Simulation summary

We ran LDA on a 2D slab of ferrous chloride (FeCl2) (R-3m) (3 layers) and found that its average DOS within approximately ±0.2 eV of the Fermi level is 0.834 states/eV per atom, its spin polarization near EF is -100 % and its max. atomic spin moment ms is 3.482 Bohr magnetons.
We ran WC on Mg2Zn2SeTe3 (Pmm2) and found that its directional harmonic mean hole mass ⟨1/mh*⟩⁻¹ is 0.545 m_0.
When H substituting for O (site 3 of 3) in Ba3Ti2O7 (Fmm2) (1 in 14) is calculated with GGA-PBE (remark: doubtful: the moment doesn't fit the electron count, so bands are partly filled on this k-mesh), the calculated largest energy gap near the Fermi level is 2.028 eV and the calculated occupied-unoccupied gap is 0.000 eV.
We ran GGA-PBEsol on Cl substituting for Te in a sheet of CuTe (12.5% Cl) and found that its geometric thickness (center to center of the outermost atoms) is 3.862 Å, its mean dopant–neighbour distance over the 4 closest atoms is 2.452 Å and its ΔA_atom/A_atom is 0.866 %.
We ran GGA-PBEsol on a neutral arsenic monovacancy (site 2 of 2) in TiP-type zirconium monoarsenide (32-atom cell, As-rich) and found that its defect formation enthalpy ΔHf is 3.85 eV.
When C substituting for N in Ca4In2N (I41/amd) (1 in 4) is calculated with GGA-PBEsol, the unit-cell parameter a is 4.876 Å, the length of lattice vector c is 29.01 Å, the mean dopant–neighbour distance over the 6 closest atoms is 2.432 Å and the ΔV/V (per-atom volumes) is 1.986 %.
We ran GGA-PBEsol on neutral antisite scandium on the mercury sublattice (site 1 of 2) in ZrScHg6 (P-6m2) (24-atom cell) and found that its average DOS within approximately ±0.4 eV of the Fermi level is 0.599 states/eV per atom.
When Cu3Sn (P6_3/mmc) is calculated with SevenNet-0 (machine-learned potential), the mean atomic volume is 14.5 Å³ per atom. Experiment gives Cu3Sn (Cmcm) a volume of 14.29 Å³/atom (293 K, diffraction).
When a nickel-for-copper substitution in Cu2TlTe2 (I4/mmm) (10% Ni) is calculated with GGA-PBE, the average DOS within approximately ±0.4 eV of the Fermi level is 0.369 states/eV per atom.
We ran MACE-MPA-0 (machine-learned potential) on In2Ga2Se3Te (Fmm2) and found that its mean atomic volume is 28.4 Å³ per atom.
When a chlorine-for-selenium substitution (site 3 of 4) in TaMoSe2Te2 (P1) (1 in 8) is calculated with PBE+D3(BJ) (remark: doubtful), the average DOS within approximately ±0.4 eV of the Fermi level is 0.435 states/eV per atom.
When zinc-blende gallium arsenide(110) (10.2 Å film) is calculated with optB88-vdW, the electron affinity (EA) is 4.27 eV. Experiment gives it an electron affinity of 4.07 eV (single crystal, (110) face, photoelectric threshold minus gap).
We ran GGA-PBEsol on Hf2V2CN3(010) (C2/m) (4.6 Å film) and found that its γ_surf is 2.89 J/m2.
We ran r²SCAN on Te substituting for I in KIF4 (Fmmm) (1 in 4) (remark: doubtful) and found that its length of lattice vector c is 11.48 Å and its mean dopant–neighbour distance over the 4 closest atoms is 2.055 Å.
We ran RPBE on hexagonal gallium nitride(10-10) (11.0 Å film) and found that its electron affinity (EA) is 3.80 eV. As measured, it has an electron affinity of 4.06 eV ((10-10) face, scanning tunnelling spectroscopy in vacuum).
When vacancy-ordered double perovskite rubidium hexachlorotitanate(111) (5.9 Å film) is calculated with WC, the γ_surf is 0.08 J/m2.